DFT results

Task: estimate the r2SCANh result for Fe₂O₉Se₃ in P6₃/m.
Answer: formation enthalpy -1.2 eV per atom
Experimentally, Fe2O9Se3 (phase not stated) has a formation enthalpy of -1706.2 kJ/mol (298 K).

Task: estimate the r2SCAN with its own U and V result for RbAuCl4 in C2/c (on the r2SCAN+rVV10 structure).
Answer: theoretical band-gap energy 2.1 eV
As measured, RbAuCl4 (C2/c) has an optical gap of 2.37 eV (layered ABX4 type, monoclinic, powder absorption spectroscopy).